crystal  space group  case  functional  remark  calculated band gap [eV]  expt.
NbWMo2C2  P21  (001) surface, 12.1 Å film  HSE06  -  0.00  -
SrCrO4  Imma  -  HSE06  -  4.21  SrCrO4 (P21/c): band gap 2.44 eV (powder, UV-visible diffuse reflectance)
CuAgSb2S4  Pmn2_1, No. 31  -  TASK  -  1.27  -
Ir3InAl2(110) slab  P4/mmm, No. 123  film 8.4 angstroms in thickness  HSE06  -  0.00  -
KSnF3(10-11) slab  R-3, No. 148  film 10.7 angstroms in thickness  HISS  -  5.13  -
Sc6Te3SeS2(010) slab  C2/m, No. 12  film 17.4 angstroms in thickness  HSE06  -  0.00  -
LaScNiP2  P6_3mc, No. 186  -  HSE06  doubtful: the gap is so narrow that the bands may be crossed or inverted  0.07  -
SrS3(100) slab  Aea2, No. 41  film 6.7 angstroms in thickness  HSE06  -  2.25  -